According to r²SCAN+rVV10, diiron phosphide [I4/mcm, no. 140] has a N(E) within ~0.2 eV of EF of 0.601 states/eV per atom, a spin polarization ratio near the Fermi energy of -30.89 % and a largest atomic spin magnetic moment of 1.766 μB. Measurements on Fe2P (P-62m) find an ordered moment of 0.92 μB (single crystal, for Fe, 77 K, polarized neutron diffraction at liquid-nitrogen temperature).
At the SOGGA level, Sc2SeO [R-3m, no. 166] shows a N(E) within ~0.2 eV of EF of 0.190 states/eV per atom and a mean Fermi speed of 2.756 10⁵ m/s.
At the HSE06 level, Al2Ga3BP6 [P3m1, no. 156] (same cell size and shape as Ga3Al2BAs6) shows a min. optical phonon freq. at Γ (imag. as negative) of 59.18 cm^-1.
According to r2SCAN, the thorium thallium indium fluoride ThTlInF6 [P-6, no. 174] has an electron effective mass m* of 0.56 m_e.